Calculated properties

According to HSE06@PBE, ZrHfO₄ (No. 115) (+0.8% uniaxial strain along [110]) has a calculated smallest direct gap of 6.290 eV. According to PBE0, GaInCu₂Te₄ (No. 82) (+1.5% uniaxial strain along [001]) has a calculated smallest direct gap of 1.707 eV. When GaInCu2Te4 (alloy, I-42d) is measured, the band gap is 1.27 eV (film, optical absorption). At the GW (G0W0@LDA) level, cubic K₃Sb shows a calculated smallest direct gap of 1.794 eV. As measured, K3Sb (Fm-3m) has a band gap of 1.4 eV (cubic, p-type). According to LDA, Ge3Si5 (P3m1) (+2.25% shear strain between [1-100] and [0001]) has a calculated smallest direct gap of 0.412 eV. At the HSE06@PBE level, SnZrO₄ (No. 164) (+0.75% biaxial strain in the (0001) plane) shows a calculated smallest direct gap of 3.563 eV. At the r2SCAN level, PdNa₂I₆ (No. 139) shows a calculated smallest direct gap of 0.590 eV. At the PBEsol level, Pb₂Ir₂O₇ pyrochlore (+1% biaxial strain in the (111) plane) shows a calculated smallest direct gap of 0.435 eV. According to PBEsol, AlSc₃YN₅ (No. 44) (+1.2% biaxial strain in the (010) plane) has a calculated smallest direct gap of 0.589 eV. At the HSE06@PBE level, LuZnKH₆ (No. 156) shows a calculated smallest direct gap of 2.595 eV. According to rev-vdW-DF2, Ge₂SSe (No. 31) has a calculated smallest direct gap of 1.074 eV. As measured, Ge2SSe (alloy, Pnma) has a smallest direct gap of 1.38 eV (polarised absorption and photoreflectance). According to HSEsol, a sheet of CdF2 (+0.8% uniaxial strain along a shortest lattice vector) has a calculated smallest direct gap of 5.816 eV. At the PBEsol level, MgCdZnS3 (P3m1) shows a calculated smallest direct gap of 1.686 eV. According to PBE, AlSc₃N₄ (No. 6) (+3% uniaxial strain along [100], other dimensions held) has a calculated smallest direct gap of 1.903 eV. According to GW (G0W0@LDA), cubic BaTiO3 (Pm-3m) has a calculated smallest direct gap of 3.258 eV. As measured, it has a band gap of 3.41 eV (thermal gap from high-temperature equilibrium conductivity (above 600 C), conductivity minimum vs PO2). According to PBE, Li₂NaKSe₂ (No. 99) (+2% biaxial strain in the (001) plane) has a calculated smallest direct gap of 2.135 eV. According to r2SCAN, tetragonal BaO₂ (+3% uniaxial strain along [110], other dimensions held) has a calculated smallest direct gap of 2.626 eV. According to PBE0@PBE, Ge₃SO₆ (No. 63) (at 1 GPa) has a calculated smallest direct gap of 4.709 eV. According to HSE06@PBE, AuKF₄ (No. 140) has a calculated smallest direct gap of 4.540 eV. According to PBE+D3(BJ), chalcopyrite ZnGeAs₂ (+0.5% uniaxial strain along [001]) has a calculated smallest direct gap of 0.192 eV. Experiment gives unstrained ZnGeAs2 (I-42d) a band gap of 1.15 eV. According to HSE06@PBE, beta-Si3N4 (P63/m) (+1.2% uniaxial strain along [1-100]) has a calculated smallest direct gap of 6.057 eV. In experiments on unstrained Si3N4 (cubic spinel, Fd-3m), the band gap is 4.8 eV (powder, soft X-ray absorption and emission spectroscopy). According to HSE06@PBE, beta-GaS (No. 194) has a calculated smallest direct gap of 2.558 eV. In experiments on it, the smallest direct gap is 2.92 eV (modulated reflectance at room temperature). According to HSE06, Cd₂P₂O₇ (No. 12) has a calculated smallest direct gap of 5.222 eV. At the LDA level, SnHfS₄ (No. 156) (+2.25% shear strain between [1-100] and [11-20]) shows a calculated smallest direct gap of 1.584 eV. At the HSE06@PBE level, Bi2GaInS6 (P-6m2) shows a calculated smallest direct gap of 1.526 eV. According to HSE06, alpha-quartz GeO2 (P3121) has a calculated smallest direct gap of 5.404 eV. Experiment gives it a band gap of 6.6 eV (hexagonal, quartz type). According to HSE06@PBE, Ga₃Al₃As₄Sb₂ (No. 8) has a calculated smallest direct gap of 1.139 eV. At the PBEsol level, Na₂Si₂O₅ (No. 123) (+0.5% biaxial strain in the (100) plane) shows a calculated smallest direct gap of 2.648 eV. According to LDA, TaBiC₂ (No. 160) has a calculated smallest direct gap of 1.125 eV. At the HSE06 level, rock-salt CaS (Fm-3m) (at 3 GPa) shows a calculated smallest direct gap of 4.461 eV. Experiment gives CaS (NaCl type, Fm-3m) at ambient pressure a smallest direct gap of 5.34 eV (single crystal, 2 K, direct gap at X point). According to HSE06@PBE, In₂SeS (No. 160) (+2.25% biaxial strain in the (0001) plane) has a calculated smallest direct gap of 0.365 eV. According to HSE06@PBE, Mo₂SSe₂Te (No. 11) (-1.2% biaxial strain in the (001) plane) has a calculated smallest direct gap of 1.655 eV. At the SCAN level, Ti3SnS8 (P-4m2) (at 20 GPa) shows a calculated smallest direct gap of 0.279 eV.